DFT results

2H-SiC, -1.5% uniaxial deformation along [11-20]
functional: EDIP (force field)
remark: without LO-TO splitting
top optical phonon: 1102 cm-1
measured: unstrained SiC (3-layer polytype, F-43m): highest zone-centre phonon 795 cm⁻¹ (Raman)

Mo2W [P-3m1, #164], (0001) in-plane biaxial strain of +1.2%
functional: EAM (force field)
remark: without LO-TO splitting
top optical phonon: 246 cm-1

Ga2InLuO6 [P-3m1, #164], fixed ScInGa2O6 cell
functional: PBEsol
remark: without LO-TO splitting
top optical phonon: 698 cm-1

CoFeB2 [P21/m, #11]
functional: PET-OMat-S (machine-learned potential)
remark: without LO-TO splitting
top optical phonon: 728 cm-1

TiRuHfN3 [Imm2, #44]
functional: SevenNet-0 (machine-learned potential)
remark: without LO-TO splitting
top optical phonon: 536 cm-1

AlGaNP [P3m1, #156], (0001) in-plane biaxial strain of +1%
functional: PET-OMAD-S+D3(BJ) (machine-learned potential)
remark: without LO-TO splitting
top optical phonon: 543 cm-1

cubic BAs [F-43m, #216], (001) in-plane biaxial strain of -2.4%, no out-of-plane cell relaxation
functional: PBE
remark: without LO-TO splitting
top optical phonon: 713 cm-1
measured: unstrained BAs (zinc blende, F-43m): highest zone-centre phonon 697.7 cm⁻¹ (single crystal, Raman spectroscopy)

GaAlCu2S4 [I-4, #82], (001) in-plane biaxial strain of -2%
functional: PBE
remark: without LO-TO splitting
top optical phonon: 429 cm-1